Simulation summary

VMgEu$_2$O$_6$ [C2/m] by DFT (r2SCAN) → magnetisation 1.33 T, spin polarisation at Fermi level 100 %
UHg$_2$Se$_2$ [C2/m] by r2SCAN+rVV10 → magnetisation 0.21 T, spin polarisation at Fermi level 69 %
PaGaRbBr$_6$ [P$\bar{3}$1c] by r2SCAN+rVV10 → magnetisation 0.033 T
Ni$_9$ZnO$_{10}$ [P$\bar{1}$] by r2SCAN+U → magnetisation 0.13 T
Co$_2$OF$_3$ [C2/m] by r2SCAN+U → magnetisation 0.088 T
Ag$_2$NiSc$_6$ [Amm2] by DFT (r2SCAN) → magnetisation 0.17 T, spin polarisation at Fermi level 20 %
Ni$_5$Fe [Amm2] by DFT (r2SCAN) → magnetisation 1.18 T, spin polarisation at Fermi level -73 %
CaBa$_8$ [I4/mmm] by DFT (r2SCAN) → magnetisation 0.003 T, spin polarisation at Fermi level 60 %
PtFe$_2$Ge [P4/mmm] by DFT (r2SCAN) → magnetisation 1.24 T, spin polarisation at Fermi level -31 %
V$_4$Zn$_3$CaO$_{12}$ [P$\bar{1}$] by r2SCAN+U → magnetisation 0.23 T
Fe$_3$Ta$_4$ [I4/mmm] by DFT (r2SCAN) → magnetisation 0.45 T, spin polarisation at Fermi level 0.0 %
MnTeS [P3m1] by r2SCAN+rVV10 → magnetisation 0.55 T, spin polarisation at Fermi level 68 %
ZrPu$_3$Ca$_4$N$_8$ [R$\bar{3}$m] by DFT (r2SCAN) → magnetisation 0.60 T
Rh$_7$Ni$_3$ [C2/m] by DFT (r2SCAN) → magnetisation 0.57 T, spin polarisation at Fermi level -16 %
Ce4Pu3O12 [P-1] by r2SCAN+U → magnetisation 0.63 T, spin polarisation at Fermi level 100 %
C$_{14}$H$_{20}$CoCuN$_4$O$_{12}$ [P$\bar{1}$] by r2SCAN+rVV10 → magnetisation 0.050 T
CrCo3 [Pmmn] by DFT (r2SCAN) → magnetisation 0.42 T, spin polarisation at Fermi level -33 %
In$_2$Fe$_3$S$_2$ [R$\bar{3}$m] by DFT (r2SCAN) → magnetisation 0.70 T, spin polarisation at Fermi level -32 %
NpPbBr$_6$ [C2/m] by r2SCAN+rVV10 → magnetisation 0.12 T
MnTi4S8 [C2/m] by DFT (r2SCAN) → magnetisation 0.044 T, spin polarisation at Fermi level -24 %
Cu$_2$Ag$_2$F$_7$ [C2/m] by r2SCAN+U → magnetisation 0.17 T, spin polarisation at Fermi level -100 %
RhFeKCl$_6$ [P312] by r2SCAN+U+rVV10 → magnetisation 0.20 T
L10 PdCo by DFT (r2SCAN) → magnetisation 1.06 T, spin polarisation at Fermi level -64 %; vs observed: PdCo (alloy, Fm-3m): saturation moment per atom 1.165 μB (magnetic induction)
Pd$_3$FeLi$_2$O$_8$ [R$\bar{3}$m] by DFT (r2SCAN) → magnetisation 0.30 T, spin polarisation at Fermi level -99 %
Cu$_2$PdY$_8$ [C2/m] by DFT (r2SCAN) → magnetisation 0.035 T, spin polarisation at Fermi level -2 %
EuLiK$_2$I$_6$ [Fm$\bar{3}$m] by r2SCAN+rVV10 → magnetisation 0.17 T, spin polarisation at Fermi level 73 %
Fe2TiIn [P4/mmm] by DFT (r2SCAN) → magnetisation 0.69 T, spin polarisation at Fermi level -29 %
NpNaK$_2$Br$_6$ [P2$_1$/c] by r2SCAN+U → magnetisation 0.14 T
Mn$_3$Cu$_3$S$_8$ [R$\bar{3}$m] by DFT (r2SCAN) → magnetisation 0.40 T, spin polarisation at Fermi level 64 %
Eu2MnSi2O7 [P-421m] by r2SCAN+U → magnetisation 0.62 T; vs observed: saturation moment per atom 0.75 μB (powder, M(H) up to 9 T at 1.8 K)
Os$_2$NiBa$_4$O$_{12}$ [R$\bar{3}$m] by r2SCAN+U → magnetisation 0.18 T, spin polarisation at Fermi level 100 %
LaEuAl2O6 [Imm2] by DFT (r2SCAN) → magnetisation 0.66 T, spin polarisation at Fermi level 100 %